Computed values

Calculations on the (430) surface of NiAl in Pm-3m (unreconstructed, vicinal to (110), second lowest-energy edge termination in PBEsol at midway chemical potentials, whose least coordinated atom is Ni with 8 neighbours, with 0.5 fewer Al atoms per period than the crystal and its terraces would have) with LDA on rescaled PBEsol geometries (remark: not checked against measurements) yield a work function of 4.9 eV. When NiAl (CsCl structure (B2), Pm-3m) is measured, the work function is 4.81 eV ((110) face, photoemission low-energy cutoff).